First-principles data

At the PBEsol level, monoclinic TaAgO₃ [C2/m] (remark: without LO-TO splitting) shows a maximum zone-center phonon frequency (no LO-TO splitting) of 913 cm⁻¹. According to PBEsol, tetragonal Ga₂AgZr [P4/mmm] (at 4.5 GPa) (remark: without LO-TO splitting) has a maximum zone-center phonon frequency (no LO-TO splitting) of 240 cm⁻¹. At the r2SCAN level, orthorhombic Al₂In₂NP₃ [Amm2] (-1.5% biaxial strain in the (001) plane) (remark: without LO-TO splitting) shows a maximum zone-center phonon frequency (no LO-TO splitting) of 594 cm⁻¹. According to r2SCAN, monoclinic Rb₄H₄TeSSe₂ [Cm] (remark: without LO-TO splitting) has a maximum zone-center phonon frequency (no LO-TO splitting) of 2643 cm⁻¹. According to r2SCAN, orthorhombic ordered Si₀.₅Sn₀.₅O₂ [Cmmm] (remark: without LO-TO splitting) has a maximum zone-center phonon frequency (no LO-TO splitting) of 858 cm⁻¹. At the r2SCAN level, In2Se [P-3m1] (-0.5% biaxial strain in the (11-20) plane) (remark: without LO-TO splitting) shows a maximum zone-center phonon frequency (no LO-TO splitting) of 126 cm⁻¹. At the r2SCAN level, TiRhAl2 [P-6m2] (on the lattice of TiAgAl2) (remark: without LO-TO splitting) shows a maximum zone-center phonon frequency (no LO-TO splitting) of 285 cm⁻¹. At the MACE-MPA-0 (machine-learned potential) level, tetragonal AgLaMg₄ [P4/mmm] (remark: without LO-TO splitting) shows a maximum zone-center phonon frequency (no LO-TO splitting) of 221 cm⁻¹. At the PET-OMAD-S+D3(BJ) (machine-learned potential) level, rhombohedral GePTe₃ [R3̄] (remark: without LO-TO splitting) shows a maximum zone-center phonon frequency (no LO-TO splitting) of 278 cm⁻¹. At the MACE-MPA-0 (machine-learned potential) level, tetragonal GaCoSr [P4/nmm] (remark: without LO-TO splitting) shows a maximum zone-center phonon frequency (no LO-TO splitting) of 236 cm⁻¹. Measurements on GaLiTe2 (I-42d) find a highest zone-centre phonon of 340 cm⁻¹ (Raman and infrared spectra). At the PET-OMat-S (machine-learned potential) level, trigonal GaLiTe₂ [P3m1] (remark: without LO-TO splitting) shows a maximum zone-center phonon frequency (no LO-TO splitting) of 319 cm⁻¹. At the PET-OMAD-S (machine-learned potential) level, ScTaO4 [P21/c] (remark: without LO-TO splitting) shows a maximum zone-center phonon frequency (no LO-TO splitting) of 836 cm⁻¹.